First-principles data

DFT-PBEsol gives Pb₃SnTe₃S (Cm, monoclinic) a volume of 30.6 Å³/atom. DFT (r2SCAN) gives a Co-for-Ru substitution in Y₃RuO₇ (C222₁, orthorhombic) (on 1 of 4 sublattice sites) (remark: not the ground state; doubtful) a substitution energy of 1.72 eV. mBEEF predicts that the (101̄1) face of Mo₃N₂ (R3̄m, rhombohedral) (film thickness 9.8 Å) (remark: doubtful: it includes the strain energy of another functional's geometry) has a surface energy of 2.43 J/m2. DFT (r2SCAN) predicts that As substituting for Ag (site 2 of 2) in 4H-Ag (P63/mmc) (1 in 36) has a lattice constant a of 2.912 Å, a lattice constant c of 9.451 Å, a mean distance from the doped site to its 12 nearest neighbours of 2.919 Å and a change in volume per atom of 0.201 %. DFT-PBEsol gives a neutral In monovacancy (site 5 of 6) in In₆NP₃As₂ (Pm, monoclinic) (calculated in a cell of 24 atoms) a mean outward shift of the defect site's first shell of neighbours of -0.035 Å and a largest shift of a host atom of 1.143 Å. DFT (r2SCAN) gives a S-for-O substitution (site 2 of 3) in ZnTa₂O₆ (Imm2, orthorhombic) (on 1 of 24 sublattice sites) a lattice constant a of 5.617 Å, a lattice constant b of 7.599 Å, a lattice constant c of 5.133 Å, a mean distance from the doped site to its 2 nearest neighbours of 2.366 Å and a change in volume per atom of 1.029 %. DFT-PBEsol predicts that the (110) face of BaPdIn (P2₁3, cubic) (film thickness 10.1 Å) has a surface energy of 0.62 J/m2. EAM (force field) gives TaW₇ (P4̄m2, tetragonal) a transverse speed of sound in a polycrystal of 2.628 km/s and an elastic Debye temperature of 340.9 K. DFT (r2SCAN) gives a Ga-for-Sb substitution in Sc₄CuC₂Sb (P6̄m2, hexagonal) (on 1 of 4 sublattice sites) a substitution energy of 0.32 eV. DFT (r2SCAN) predicts that MgCd₃S₃Se (Cm, monoclinic) has a volume of 25.5 Å³/atom. OFR2 gives a neutral Cu monovacancy in AgCu₂ (I4/mmm, tetragonal) (Cu-rich case, periodic cell with 27 atoms) (remark: doubtful: it includes the strain energy of another functional's geometry) a formation energy of 0.83 eV. DFT (r2SCAN) gives the (100) face of MoFePtNi (I4̄m2, tetragonal) (film thickness 7.2 Å) (remark: doubtful) a mean distance to the nearest neighbour of 2.530 Å, a distance between the film's outermost nuclei of 5.612 Å and a shortest distance between two atoms of 2.495 Å. PET-MAD-S 1.6 (machine-learned potential) gives TiPtAuCu (I4̄m2, tetragonal) a formation energy of -0.52 eV/atom. DFT (LDA) predicts that P substituting for N in LaIrSiN (P4/nmm) (1 in 8) (remark: doubtful: it includes the strain energy of another functional's geometry) has a substitution energy of 1.67 eV. AM05 gives a neutral Cr monovacancy in CrNiN₂ (I4̄2d, tetragonal) (calculated in a cell of 32 atoms) a density of states within about 0.4 eV of the Fermi level of 0.625 states/eV per atom, a net spin moment of the cell of 0.001 μB and a largest spin moment on one atom of 0.003 μB. DFT-PBEsol predicts that the (101̄0) face of Ca₂MgS₃ (P3̄m1, trigonal) (film thickness 10.1 Å) has a theoretical band gap of 1.67 eV. rVV10 gives a 2D slab of CoAsO₄ (C2/m, monoclinic) (2-layer) an ionization potential of 7.36 eV. hybrid DFT (HSE06) gives a neutral Ti antisite on the Al site in TiRu₃Al₂ (P4/mmm, tetragonal) (calculated in a cell of 24 atoms) a density of states within about 0.4 eV of the Fermi level of 0.378 states/eV per atom. PBE0 predicts that a Sn-for-Mn substitution in MnNiF₆ (R3̄, rhombohedral) (on 1 of 4 sublattice sites) has a theoretical widest gap near the Fermi level of 4.205 eV, a theoretical gap between filled and empty levels of 4.205 eV, a net spin moment of the cell of 17 μB and a largest spin moment on one atom of 2.949 μB. DFT (r2SCAN) predicts that a Co-for-Pt substitution in B20 PtAl (on 1 of 32 sublattice sites) (remark: doubtful) has a density of states within about 0.4 eV of the Fermi level of 0.233 states/eV per atom. GAM predicts that the (101) face of Zr₂N₂O (I4/mmm, tetragonal) (film thickness 11.3 Å) has an electron affinity of 2.83 eV. hybrid DFT (HSE06) predicts that the neutral O interstitial in In₇GaAs₆Sb₂ (Pm, monoclinic) (calculated in a cell of 32 atoms) has a theoretical gap between filled and empty levels of 0.179 eV. MACE-MPA-0 (machine-learned potential) predicts that BaCuGa2 (Cmcm) has a volume of 23.4 Å³/atom. hybrid DFT (HSE06) predicts that a Ni-for-Co substitution in Nb₂Fe₃Co (R3̄m, rhombohedral) (on 1 of 4 sublattice sites) has a substitution energy of 0.06 eV. HSEsol gives Ru4TaNb3C6 (P1) a theoretical band gap of 0.00 eV. hybrid DFT (HSE06) gives a Ga-for-Cd substitution (site 1 of 6) in Cd₆ZnS₂Se₅ (R3m, rhombohedral) (on 1 of 24 sublattice sites) (remark: doubtful) a substitution energy of 0.97 eV. In the lab, MgZn3Te4 (alloy, F-43m) shows a band gap of 2.4 eV (UV-vis-NIR transmittance). sX-LDA predicts that MgZn₃Te₄ (P3m1, trigonal) has a theoretical band gap of 1.96 eV. In the lab, WV2O6 (P42/mnm) shows a = 4.633 Å (295 K, powder X-ray diffraction). DFT (r2SCAN) gives WV2O6 (P42/mnm) a lattice constant a of 4.622 Å and a lattice constant c of 8.860 Å. DFT-PBEsol gives the (100) face of In₈Se (I4/mmm, tetragonal) (film thickness 11.3 Å) a work function of 3.91 eV. DFT (r2SCAN) gives the (110) face of SrMgLaIn (P4mm, tetragonal) (film thickness 11.1 Å) a work function of 3.07 eV. DFT (LDA) predicts that the (010) face of CoFe (Cmme, orthorhombic) (film thickness 7.9 Å) (remark: doubtful: it includes the strain energy of another functional's geometry) has a surface energy of 3.10 J/m2. PET-OMAD-S (machine-learned potential) gives Co₃Ni₂ZnSi₉ (C2/m, monoclinic) (near configuration) an interaction energy of the pair (negative for attraction) of 0.169 eV.